| compound | space group | case | experiment | method | remark | top optical phonon [cm⁻¹] |
|---|---|---|---|---|---|---|
| Heusler Co2MnGa | Fm-3m, no. 225 | -1% biaxial strain in the (111) plane | Co2MnGa (Fm-3m): highest zone-centre phonon = 260 cm⁻¹ (film, room-temperature infrared reflectance and transmittance) | HSE06 | doubtful; without LO-TO splitting | 264 |
| Cu3InC | Pm-3m, no. 221 | on the lattice of Ni3InC | - | SevenNet-l3i5 (machine-learned potential) | without LO-TO splitting | 638 |